Computed values

Formula & Space group & System & experiment & Method & Remark & Result \\
\hline
V$_{2}$O$_{2}$Te & I4$_{1}$md & at a pressure of 15 GPa & - & PBEsol & - & density of states within about 0.2 eV of the Fermi energy 0.722 states/eV per atom; maximum atom-resolved spin moment 0.000 Bohr magnetons \\
Co$_{3}$Ir & Pmm2 & - & - & PBE & - & density of states within about 0.2 eV of the Fermi energy 1.118 states/eV per atom; spin polarization near the Fermi level -19.46 %; maximum atom-resolved spin moment 1.779 Bohr magnetons \\
LuLaTe$_{6}$ & - & free-standing 2D crystal & - & PBE & doubtful & density of states within about 0.2 eV of the Fermi energy 0.258 states/eV per atom \\
InBNSb & Cm & - & - & LDA & - & density of states within about 0.2 eV of the Fermi energy 0.319 states/eV per atom; Fermi-surface average of v$_{F}$ 6.985 10⁵ m/s \\
TiWCP & R3m & +1.2% biaxial strain in the (10-10) plane & - & PBE & - & density of states within about 0.2 eV of the Fermi energy 0.533 states/eV per atom; Fermi-surface average of v$_{F}$ 3.851 10⁵ m/s \\
rock-salt GaAs & Fm-3m & on the lattice of AlAs & - & PW91 & - & density of states within about 0.2 eV of the Fermi energy 0.547 states/eV per atom; Fermi-surface average of v$_{F}$ 9.361 10⁵ m/s \\
Fe$_{2}$IrAl & P4/mmm & - & - & revPBE & - & density of states within about 0.2 eV of the Fermi energy 0.908 states/eV per atom; Fermi-surface average of v$_{F}$ 2.460 10⁵ m/s; spin polarization near the Fermi level 29.20 %; maximum atom-resolved spin moment 2.053 Bohr magnetons \\
niobium mononitride & Fm$\bar{3}$m & - & shear modulus 165 GPa (Voigt average of elastic constants measured by neutron scattering), Young's modulus 360 GPa (cubic, 298 K), C11 608 GPa (295 K, neutron scattering), C12 134 GPa (295 K, neutron scattering) & revPBE & - & density of states within about 0.2 eV of the Fermi energy 0.465 states/eV per atom; Fermi-surface average of v$_{F}$ 8.501 10⁵ m/s; G$_{VRH}$ 120.4 GPa; Young's modulus (Voigt–Reuss–Hill average) 318.3 GPa; c$_{11}$ 619.3 GPa; c$_{12}$ 138.1 GPa \\
PbHf$_{4}$C$_{3}$Ge$_{2}$ & R3m & at a pressure of 6 GPa & - & rev-vdW-DF2 & - & density of states within about 0.2 eV of the Fermi energy 0.430 states/eV per atom \\
SnBi & I-4m2 & +3.6% biaxial strain in the (100) plane, other dimensions held & - & r2SCAN & - & density of states within about 0.2 eV of the Fermi energy 0.566 states/eV per atom; Fermi-surface average of v$_{F}$ 10.51 10⁵ m/s; strain-induced change in total energy 26.15 meV/atom; mean in-plane stress σ$_{∥}$ (positive = tensile) 3.380 GPa \\
MoPAs & Cm & +0.8% uniaxial strain parallel to [100] & - & rSCAN & - & density of states within about 0.2 eV of the Fermi energy 0.272 states/eV per atom \\
IrRh$_{2}$ & P$\bar{3}$m1 & under biaxial strain of -2.4% in the (0001) plane & - & optB88-vdW & - & density of states within about 0.2 eV of the Fermi energy 1.181 states/eV per atom \\
Bi$_{2}$RuFeO$_{6}$ & R3 & under biaxial strain of +1% in the (0001) plane & - & r2SCAN & - & density of states within about 0.2 eV of the Fermi energy 0.595 states/eV per atom; spin polarization near the Fermi level 3.03 %; maximum atom-resolved spin moment 3.928 Bohr magnetons \\
rock-salt lutetium monosulfide & Fm$\bar{3}$m & - & - & PBE & - & density of states within about 0.2 eV of the Fermi energy 0.404 states/eV per atom; Fermi-surface average of v$_{F}$ 9.615 10⁵ m/s \\
cobalt monosilicide & P6$_{3}$/mmc & wurtzite input cell & - & PBE & - & density of states within about 0.2 eV of the Fermi energy 0.874 states/eV per atom; energy per atom referenced to the P213 structure 689.2 meV/atom \\
GaBBi2 & P3m1 & - & - & LDA & - & density of states within about 0.2 eV of the Fermi energy 0.190 states/eV per atom; Fermi-surface average of v$_{F}$ 4.592 10⁵ m/s \\
AgCuAl & Imm2 & at a pressure of 6 GPa & - & PBEsol+D3(BJ)+SOC & - & density of states within about 0.2 eV of the Fermi energy 0.218 states/eV per atom; Fermi-surface average of v$_{F}$ 10.99 10⁵ m/s \\
RhCo & P$\bar{6}$m2 & +2.4% (10$\bar{1}$0) biaxial strain, out-of-plane dimension fixed & - & vdW-DF & - & density of states within about 0.2 eV of the Fermi energy 1.133 states/eV per atom; Fermi-surface average of v$_{F}$ 3.563 10⁵ m/s; spin polarization near the Fermi level -43.42 %; maximum atom-resolved spin moment 1.961 Bohr magnetons; strain-induced change in total energy 20.05 meV/atom; mean in-plane stress σ$_{∥}$ (positive = tensile) 9.354 GPa \\
MgHfSc$_{2}$ & Pmm2 & at a pressure of 8 GPa & - & rSCAN & - & density of states within about 0.2 eV of the Fermi energy 1.177 states/eV per atom \\
Cd4SSeTe2 & Pm & - & - & rev-vdW-DF2 & - & density of states within about 0.2 eV of the Fermi energy 0.241 states/eV per atom \\
SrCuSb & P6$_{3}$/mmc & - & - & SCAN & - & density of states within about 0.2 eV of the Fermi energy 0.052 states/eV per atom \\
PtNi$_{3}$SiGe$_{3}$ & Pm & under biaxial strain of -1.6% in the (001) plane & - & MS2 & - & density of states within about 0.2 eV of the Fermi energy 0.329 states/eV per atom \\
D022 niobium trialuminide & - & under biaxial strain of +0.75% in the (001) plane & - & MS2 & - & density of states within about 0.2 eV of the Fermi energy 0.122 states/eV per atom; strain-induced change in total energy 1.863 meV/atom; mean in-plane stress σ$_{∥}$ (positive = tensile) 2.469 GPa \\
FeCoPt & P3m1 & - & - & LDA & - & density of states within about 0.2 eV of the Fermi energy 1.227 states/eV per atom; Fermi-surface average of v$_{F}$ 2.659 10⁵ m/s; spin polarization near the Fermi level -63.50 %; maximum atom-resolved spin moment 2.643 Bohr magnetons \\
PtNiCu2Al4 & Pmmm & - & - & r2SCAN & - & density of states within about 0.2 eV of the Fermi energy 0.231 states/eV per atom \\
Ag$_{2}$Cu$_{2}$Al & I4mm & under biaxial strain of -2.4% in the (001) plane & - & r2SCAN+rVV10 & - & density of states within about 0.2 eV of the Fermi energy 0.253 states/eV per atom \\
NiSiAs & F$\bar{4}$3m & - & - & PBE & - & density of states within about 0.2 eV of the Fermi energy 0.574 states/eV per atom; Fermi-surface average of v$_{F}$ 5.821 10⁵ m/s \\
elemental silver & R$\bar{3}$m & - & - & PBEsol & - & density of states within about 0.2 eV of the Fermi energy 0.278 states/eV per atom; Fermi-surface average of v$_{F}$ 12.93 10⁵ m/s \\
tantalum metal & Im$\bar{3}$m & at a pressure of 10 GPa & Ta (Im-3m) at ambient pressure: plasma energy 6.2 eV & r2SCAN & - & density of states within about 0.2 eV of the Fermi energy 1.197 states/eV per atom; Fermi-surface average of v$_{F}$ 6.534 10⁵ m/s; polarization-averaged intraband plasma energy 9.335 eV; mean ρ$_{0}$ × λ over crystal directions 4.123 10⁻¹⁶ Ω m² \\
tantalum(IV) sulfide & - & free-standing 2D crystal & - & LDA & - & density of states within about 0.2 eV of the Fermi energy 0.490 states/eV per atom \\
MnRuPd$_{2}$ & Pmmm & - & - & PBE & not the ground state & density of states within about 0.2 eV of the Fermi energy 1.117 states/eV per atom; Fermi-surface average of v$_{F}$ 2.604 10⁵ m/s; spin polarization near the Fermi level 3.61 %; maximum atom-resolved spin moment 3.685 Bohr magnetons \\
Sc2Ru3Ni3C2 & P-4m2 & - & - & PBE & - & density of states within about 0.2 eV of the Fermi energy 0.644 states/eV per atom; G$_{VRH}$ 47.48 GPa; Young's modulus (Voigt–Reuss–Hill average) 132.4 GPa; c$_{11}$ 356.5 GPa; c$_{12}$ 139.3 GPa; c$_{13}$ 137.1 GPa \\